According to PBE, NbMnB₂ (Amm2, no. 38) (↑↓↑↓ spin stacking of (100) planes) has a volume of 10.0 A^3/atom.

According to PBEsol, bcc sodium has a volume of 35.9 A^3/atom. Measurements on Na (Im-3m) find a volume of 39.49 Å³/atom (293 K, diffraction).

According to PET-OMat-S (machine-learned potential), Rb2PdBr4 (P4/mmm) has a volume of 39.8 A^3/atom.

According to PBE, RbNaH2O2 (Pm) has a volume of 17.3 A^3/atom.

According to LDA, CsKWF₆ (P4/nmm, no. 129) has a volume of 16.4 A^3/atom.

According to PBE, MgCuZn₄O₆ (P3m1, no. 156) has a volume of 12.3 A^3/atom.

At the PBE level, SnGeSe2 (R-3m) (+3% biaxial strain in the (11-20) plane) shows a volume of 26.1 A^3/atom.

At the SevenNet-0 (machine-learned potential) level, Al₂B₃N₃P₂ (Cm, no. 8) (under 10 GPa pressure) shows a volume of 9.2 A^3/atom.